First-principles data

crystal; symmetry; system; functional; remark; result; experiment
Ba3MnSb2O6; P-3m1; -; HSE06; -; magnetic moment 0.36 Bohr magnetons per atom; -
γ′-AlNi3; Pm-3m; +1.6% uniaxial strain parallel to [111]; HSE12s; -; calculated energy gap 0.00 eV; unstrained AlNi3 (Cu3Au type, Pm-3m): band gap = 0 eV (a metal, no gap)
Ga2Rh3Mn; P-3m1; collinear uudd ordering; OFR2; doubtful; relative total energy (ferromagnetic start = 0) 31.46 meV per Mn atom; -
Mn3TeO6; R-3; -; MACE-MPA-0 (machine-learned potential); -; V/N 12.8 Å^3/atom; volume = 12.11 Å³/atom (293 K, diffraction)
V2CrS4Se2; P3m1; +0.75% biaxial strain in the (0001) plane; rev-vdW-DF2; -; lattice strain Δd/d0 of the (0001) planes -0.391 %; -
C17H15NO4; P1; -; HSE06+D3; -; calculated energy gap 3.63 eV; -
Al2In3Sc2N7; I4mm; -; PET-OMat-S (machine-learned potential); -; E_f -0.66 eV atom⁻¹; -
Ir4AgNi2; Imm2; -; PET-OMat-S (machine-learned potential); -; softest optical mode frequency at q = 0 (negative if unstable) 59.03 1/cm; -
KSbF6; Fm-3m; uniaxial strain ∥ [001]: +1.5%, transverse dimensions constant; LDA; -; calculated energy gap 5.76 eV; -
In3ScC3; P63/mmc; -; SCAN+rVV10; -; hole eff. mass (directional harmonic avg.) 0.187 mₑ; -
Mg2AuAlTe4; I-42m; -; r2SCAN; -; "C13 38.33 GPa; C33 59.31 GPa; C44 20.97 GPa; VRH Poisson's ratio 0.340; longitudinal sound speed in the polycrystalline material 3.620 km s⁻¹; transverse sound velocity vt of the polycrystalline aggregate 1.781 km s⁻¹"; -
B2 RuV; Pm-3m; external pressure of 8 GPa; HISS; -; "electronic DOS in a window of about ±0.2 eV centered on the Fermi energy 1.090 states/eV per atom; average Fermi velocity 4.419 10⁵ m/s"; -
Zr2Ta2NbNi; C2/m; -; PET-OMat-S (machine-learned potential); -; E_f -0.06 eV atom⁻¹; -
Zn4PbS4Te; Imm2; -; r2SCAN; -; calculated energy gap 0.75 eV; -
36H-SiC; -; +3% uniaxial strain parallel to [0001]; HSE06; -; mean transverse normal strain -0.232 %; -
Sc2Ca2O5; P4/mmm; -; mBEEF; -; electron effective mass 0.82 mₑ; -